LuFe2O4 [R-3m] by r²SCAN+U+rVV10 → net spin moment 0.0 μ_B/atom [lab value: saturation moment per atom = 0.4143 μB (charge-ordered layered rhombohedral-derived, magnetisation)]
HgBO2 [C2/c, no. 15] by r2SCAN meta-GGA → net spin moment 0.0 μ_B/atom
CsVMo2O8 [P-3m1, no. 164] by r2SCAN meta-GGA (remark: the magnetic order is undecided) → net spin moment 0.2 μ_B/atom
LaY4N5 [R-3m, no. 166] by r2SCAN meta-GGA → net spin moment 0.0 μ_B/atom
LaBiO2I2 [P4mm, no. 99] by HSE06+D3 → net spin moment 0.0 μ_B/atom
Li3Ca3SbAs2 [P-62m] by r2SCAN meta-GGA → net spin moment 0.0 μ_B/atom
rock salt NaBr by r²SCAN+rVV10 → net spin moment 0.0 μ_B/atom
Bi2SeS2 [Pnma, no. 62] by r²SCAN+rVV10 → net spin moment 0.0 μ_B/atom
Ge3VO7(OH) [Pm, no. 6] by r2SCAN meta-GGA → net spin moment 0.0 μ_B/atom
Bi2Se2S [P3m1, no. 156] by r²SCAN+D4 → net spin moment 0.0 μ_B/atom
Tl2NiMnBr6 [P4/mbm, no. 127] by r²SCAN+U+rVV10 → net spin moment 0.0 μ_B/atom
MgCu2-type SrAl2 by GGA-PBE → net spin moment 0.0 μ_B/atom